Formula & Symmetry & Functional & Average volume per atom [A^3/atom] & lab value \\
\hline
Li2Mo2O5(SeO3)2 & Pmn21 & rev-vdW-DF2 & 13.1 & - \\
WCoBa2O6 & Fm-3m & B3LYP & 13.8 & volume 13.30 Å³/atom (diffraction) \\